## Sc$_2$PbSnO$_6$ (R-3)
SevenNet-l3i5 (machine-learned potential) results
bulk modulus B$_0$: 114 GPa

## ordered Ge$_{1.5}$Sn$_{1.5}$N$_4$ (Pm)
HSE06@PBE results
calculated energy gap: 2.05 eV

## Mg3Cu3As4 (P-43m)
PET-OMAD-S (machine-learned potential) results
Hill-averaged shear modulus G$_H$: 9.87 GPa
Young's modulus E in the Hill approximation: 28.28 GPa
elastic tensor component C$_{11}$: 84.20 GPa
elastic tensor component C$_{12}$: 61.42 GPa
elastic tensor component C$_{44}$: 8.98 GPa

## Ge$_6$O (P-31m)
rev-vdW-DF2 results
near-Fermi-level density of states (DOS, window half-width ≈ 0.2 eV): 0.502 states/eV per atom

## alpha-cobalt (P6$_3$/mmc), 5 GPa
DFT-PBEsol results
volumetric change: -1.846 %

## CsCl-type HgMn (Pm-3m), -1% uniaxial strain along [001]
DFT-PBEsol results
crystal density: 12.55 g/cm^3
nearest-neighbor distance averaged over all atoms: 2.800 angstrom
min. Mn–1NN distance: 2.800 angstrom
d$_{max}$ from Mn to its first coordination shell: 2.800 angstrom
avg. transverse strain ε$_T$: 0.510 %

## VPtSe4 (C2/m), +2.4% biaxial strain in the (100) plane, other dimensions held
PBE+D3(BJ) results
nearest-neighbor distance averaged over all atoms: 2.530 angstrom
min. Pt–1NN distance: 2.531 angstrom
d$_{max}$ from Pt to its first coordination shell: 2.554 angstrom

## ordered In$_{0.75}$Ga$_{0.25}$Se (P3m1), uniaxially strained by -2.4% along [1-100]
PBE+D3(BJ) results
lattice constant a: 3.898 angstrom
c: 16.67 angstrom
crystal density: 5.440 g/cm^3
nearest-neighbor distance averaged over all atoms: 2.601 angstrom
min. In–1NN distance: 2.625 angstrom
d$_{max}$ from In to its first coordination shell: 2.787 angstrom

## AgCuCl$_2$ (P3m1), -1.2% equibiaxial strain in (0001)
GFN1-xTB (tight binding) results
remark: without LO-TO splitting
highest-frequency Γ mode without LO–TO splitting: 265 cm^-1

## CoCuAl$_5$ (Cm), uniaxially strained by -1.2% along [010]
LAK results
near-Fermi-level density of states (DOS, window half-width ≈ 0.2 eV): 0.312 states/eV per atom

## HgZn$_5$SeTe$_5$ (P3m1)
Stillinger-Weber (force field) results
atomic volume: 28.2 Å³ per atom

## rhombohedral BiAlO$_3$, +2% equibiaxial strain in (0001)
PBE0@PBE results
calculated energy gap: 4.86 eV

## ordered InP$_{0.5}$As$_{0.5}$ (Pmn2$_1$)
DFT-PBE results
d$_{max}$ from In to its first coordination shell: 2.669 angstrom

## Ga$_2$AlN$_3$ (I-4m2)
WC results
calculated lowest direct band-gap energy E$_{dir}$: 2.392 eV
experiment: Ga2AlN3 (alloy, P63mc): band gap = 4.09 eV (film, photoluminescence peak)

## MnCoNi$_2$ (Pmmm), -1.6% equibiaxial strain in (001)
PW91 results
remark: not the ground state
near-Fermi-level density of states (DOS, window half-width ≈ 0.2 eV): 1.235 states/eV per atom
mean magnitude of the group velocity on the Fermi surface: 2.089 10⁵ m/s
spin polarization around the Fermi energy: 7.80 %
largest on-site spin moment: 2.503 Bohr magnetons

## ordered Sn$_{0.7}$Si$_{0.3}$ (Imm2)
DFT-PBEsol results
d$_{max}$ from Sn to its first coordination shell: 3.196 angstrom

## Mo$_2$Ru$_2$NiSi$_4$ (P3m1)
MS2 results
calculated energy gap: 0.00 eV

## Li$_2$BiPF$_{12}$ (P-1)
DFT-PBE results
atomic volume: 13.4 Å³ per atom

## palladium selenite (PdSeO$_3$), sheet
DFT-PBEsol results
calculated energy gap: 1.16 eV

## cubic titania (Fm-3m)
DFT-PBE results
Hill-averaged shear modulus G$_H$: 83.53 GPa
Young's modulus E in the Hill approximation: 225.6 GPa
elastic tensor component C$_{11}$: 595.1 GPa
elastic tensor component C$_{12}$: 78.83 GPa
elastic tensor component C$_{44}$: 29.71 GPa
experiment: TiO2 (P42/mnm): Young's modulus = 273 GPa (density 4200 kg/m3, read from graph); TiO2 (rutile, P42/mnm): shear modulus = 112.44 GPa (single crystal, 298 K, Hill average from single-crystal constants, ultrasonic pulse)

## magnesium metatitanate (MgTiO$_3$) (R3m)
MACE-MPA-0 (machine-learned potential) results
remark: without LO-TO splitting
highest-frequency Γ mode without LO–TO splitting: 707 cm^-1
experiment: MgTiO3 (R-3): highest zone-centre phonon = 714 cm⁻¹ (powder, 293 K, Raman spectroscopy)

## lanthanum disilicide (LaSi$_2$) (P4$_1$32)
DFT-PBEsol results
crystal density: 5.012 g/cm^3
nearest-neighbor distance averaged over all atoms: 2.612 angstrom
lattice constant a: 6.371 angstrom
average distance from the La site to its 8 nearest neighbors: 3.192 angstrom
experiment: LaSi2 (α-ThSi2 type, I41/amd): density = 5.05 g/cm³

## Sr$_2$AsF (P4/mmm), -2% equibiaxial strain in (001)
SevenNet-l3i5 (machine-learned potential) results
remark: without LO-TO splitting
highest-frequency Γ mode without LO–TO splitting: 246 cm^-1

## ordered Sn$_{0.125}$Ge$_{0.875}$ (R3m), +3% equibiaxial strain in (0001)
GFN1-xTB (tight binding) results
atomic volume: 26.2 Å³ per atom